{"formula": "SiGe3", "sg": "P-4m2", "case": "+2.4% biaxial strain in the (001) plane", "xc": "SevenNet-l3i5 (machine-learned potential)", "remark": "without LO-TO splitting", "top zone-centre optical mode [cm⁻¹]": 327}
{"formula": "As2SeTe2", "sg": "R-3m", "xc": "PET-OMat-S+D3(BJ) (machine-learned potential)", "mean atomic volume [Å³/atom]": 25.7}
{"formula": "LiBe2Ge2", "sg": "P4/nmm", "xc": "WC", "calculated E_gap [eV]": 0.00}
{"formula": "Hg2Cd2S3Se", "sg": "P3m1", "xc": "Stillinger-Weber (force field)", "mean atomic volume [Å³/atom]": 25.7}
{"formula": "TaNbCo6", "sg": "Fm-3m", "xc": "LDA", "remark": "doubtful: the average over energy may be far from the value at the Fermi level itself, and can even change the other way", "near-Fermi-level density of states (DOS, window half-width ≈ 0.2 eV) [states/eV per atom]": 0.972}
{"formula": "RuNiAl2", "sg": "P4/mmm", "xc": "r2SCAN", "near-Fermi-level density of states (DOS, window half-width ≈ 0.2 eV) [states/eV per atom]": 0.330, "Fermi velocity averaged over the Fermi surface [10⁵ m/s]": 5.508, "Hill-averaged shear modulus GH [GPa]": 114.4, "E_Hill [GPa]": 286.8, "c11 [GPa]": 314.6, "c12 [GPa]": 137.8}
{"formula": "TaNbGe4", "sg": "P2", "xc": "SCAN", "remark": "doubtful: it includes the strain energy of another functional's geometry", "enthalpy of formation [eV per atom]": -0.32}
{"formula": "NaCl-type SnSb", "case": "[001] axis strained by +1%, remaining dimensions unchanged", "xc": "LDA", "lowest Γ-point phonon frequency excluding acoustic modes (imaginary reported as negative) [cm⁻¹]": 64.49}
{"formula": "VNb3P4", "sg": "Pmm2", "xc": "PET-OMat-S (machine-learned potential)", "lowest Γ-point phonon frequency excluding acoustic modes (imaginary reported as negative) [cm⁻¹]": 149.3}
{"formula": "K3As", "sg": "Fm-3m", "case": "biaxially strained by +2% in the (110) plane", "xc": "PET-OMat-S (machine-learned potential)", "E_strain [meV/atom]": 2.348, "half-trace of the in-plane stress tensor (compression negative) [GPa]": 0.522}
{"formula": "Ge3Si5", "sg": "Amm2", "case": "biaxially strained by +1% in the (100) plane", "xc": "SevenNet-0 (machine-learned potential)", "mean atomic volume [Å³/atom]": 21.7}
{"formula": "Hf2VC3", "sg": "P21/m", "xc": "rSCAN", "calculated E_gap [eV]": 0.00}
{"formula": "CdSnP2", "sg": "P3m1", "case": "+1.5% uniaxial strain along [11-20]", "xc": "WC", "near-Fermi-level density of states (DOS, window half-width ≈ 0.2 eV) [states/eV per atom]": 0.166, "Fermi velocity averaged over the Fermi surface [10⁵ m/s]": 2.890}
{"formula": "tetrataenite (NiFe)", "xc": "WC", "near-Fermi-level density of states (DOS, window half-width ≈ 0.2 eV) [states/eV per atom]": 0.624, "Fermi velocity averaged over the Fermi surface [10⁵ m/s]": 4.755, "electron spin polarization in an energy window around EF [%]": -38.14, "highest spin moment of any atom [μ_B]": 2.600, "expt.": "Fe0.5Ni0.5 (alloy, Fm-3m): ordered moment = 2.6 μB (for Fe, neutron diffraction and magnetometry)"}
{"formula": "WNbO4", "sg": "Cmmm", "case": "biaxially strained by +1.5% in the (001) plane", "xc": "PET-MAD-S 1.6 (machine-learned potential)", "E_strain [meV/atom]": 9.103, "half-trace of the in-plane stress tensor (compression negative) [GPa]": 8.426}
{"formula": "Ti2NbW3Al10", "sg": "P4mm", "case": "biaxially strained by +1.5% in the (110) plane", "xc": "MS2", "near-Fermi-level density of states (DOS, window half-width ≈ 0.4 eV) [states/eV per atom]": 0.491}
{"formula": "fluorite-type Al2Cu", "xc": "rSCAN", "mean atomic volume [Å³/atom]": 15.7, "expt.": "Al2Cu (I4/mcm): volume = 14.96 Å³/atom (diffraction)"}
{"formula": "Zr2S3Se", "case": "sheet", "xc": "HSE06", "conduction band minimum below the vacuum level [eV]": 5.52}
{"formula": "SrAl2HfO6", "sg": "P4/mmm", "xc": "PBE", "average electron effective mass [m_0]": 0.58}
{"formula": "ZrPbSi2O8", "sg": "Pmmm", "xc": "SevenNet-l3i5 (machine-learned potential)", "remark": "without LO-TO splitting", "top zone-centre optical mode [cm⁻¹]": 830}
{"formula": "GaScCl6", "sg": "R3", "xc": "PET-OMat-S+D3(BJ) (machine-learned potential)", "enthalpy of formation [eV per atom]": -1.88}
{"formula": "TaWSe4", "sg": "P-6m2", "case": "biaxially strained by +4.5% in the (0001) plane", "xc": "rev-vdW-DF2", "near-Fermi-level density of states (DOS, window half-width ≈ 0.2 eV) [states/eV per atom]": 0.462, "E_strain [meV/atom]": 52.18, "half-trace of the in-plane stress tensor (compression negative) [GPa]": 8.213}
{"formula": "MnP-type NiSi", "sg": "Pnma", "case": "15 GPa", "xc": "PBE+rVV10L", "near-Fermi-level density of states (DOS, window half-width ≈ 0.2 eV) [states/eV per atom]": 0.224}
{"formula": "HfV3O8", "sg": "P-4m2", "xc": "PBEsol", "magnetic moment per atom [Bohr magnetons per atom]": 0.25}
{"formula": "Cu3Mn2VO6", "sg": "Cm", "xc": "PBE+U", "highest spin moment of any atom [μ_B]": 4.010}
{"formula": "wurtzite ZnO", "sg": "P63mc", "xc": "SevenNet-l3i5+D3(BJ) (machine-learned potential)", "Debye temperature from elastic wave velocities [K]": 377.9, "expt.": "Debye temperature = 416 K (wurtzite, extrapolated to 0 K)"}
{"formula": "Ge2SiN4", "sg": "P21/m", "case": "+2% biaxial strain in the (001) plane", "xc": "HSE06@PBE", "calculated E_gap [eV]": 4.29}
{"formula": "Pb4C3Ge", "sg": "P-4m2", "case": "biaxially strained by +2% in the (001) plane", "xc": "r2SCAN", "out-of-plane strain normal to (001) [%]": -2.334}
{"formula": "InGa2P3", "sg": "R3", "case": "4.5 GPa", "xc": "PET-OMAD-S (machine-learned potential)", "mean atomic volume [Å³/atom]": 20.7}
{"formula": "Hf2TaSe6", "sg": "P-3m1", "case": "under +4.5% shear between [11-20] and [1-100]", "xc": "rev-vdW-DF2", "near-Fermi-level density of states (DOS, window half-width ≈ 0.2 eV) [states/eV per atom]": 0.300, "E_strain [meV/atom]": 7.124, "shear stress τ [GPa]": 2.135}
{"formula": "Fe4CoPt5", "sg": "P4/mmm", "case": "-0.75% uniaxial strain along [100]", "xc": "EAM (force field)", "mean atomic volume [Å³/atom]": 12.8}
{"formula": "Zn3In2Si3N8", "sg": "Pm", "case": "-1.5% uniaxial strain along [100]", "xc": "PBEsol", "average electron effective mass [m_0]": 0.22}